Computed values

Compound  Space group  Case  Functional  Remark  CBM depth below vacuum [eV]  lab value
Cd<sub>2</sub>MgSe<sub>3</sub>(100) surface  I-4m2  8.6 Å thick layer  HSE06@PBE  -  3.90  -
GeSiO<sub>4</sub>(100) surface  Cmmm  12.1 Å thick layer  SCAN  -  4.94  -
tin(IV) sulfide (SnS<sub>2</sub>)  Fd-3m  (001) facet, 7.8 Å thick layer  PBE+D3  -  4.89  SnS2 (2H polytype, hexagonal layered, P-3m1): electron affinity = 4.16 eV (single crystal, (001) face, 300 K, IPES and XPS secondary electron cut-off)
BaGa2As2  P21/c  (010) surface, 20.2 Å film  DFT-PBE  -  3.55  -
cubic diamond (carbon)  -  (110) facet, hydrogen-terminated film, 5.0 Å thick  DFT-PBEsol  -  1.13  -
ZrO2  Pca21  (100) surface, 8.0 Å film  DFT-r2SCAN  doubtful: the cells may differ in a second way, such as a distortion that only some of them made, so their differences needn't come from the stated change  3.32  ZrO2 (phase not stated): electron affinity = 2.07 eV
disilicon dinitride oxide (Si<sub>2</sub>N<sub>2</sub>O)  Cmc2<sub>1</sub>  (010) facet, 5.5 Å thick layer  DFT-PBE  -  3.76  -
SiGe(100) surface  Iba2  hydrogen-terminated film, 10.2 Å thick  revPBE  -  3.93  -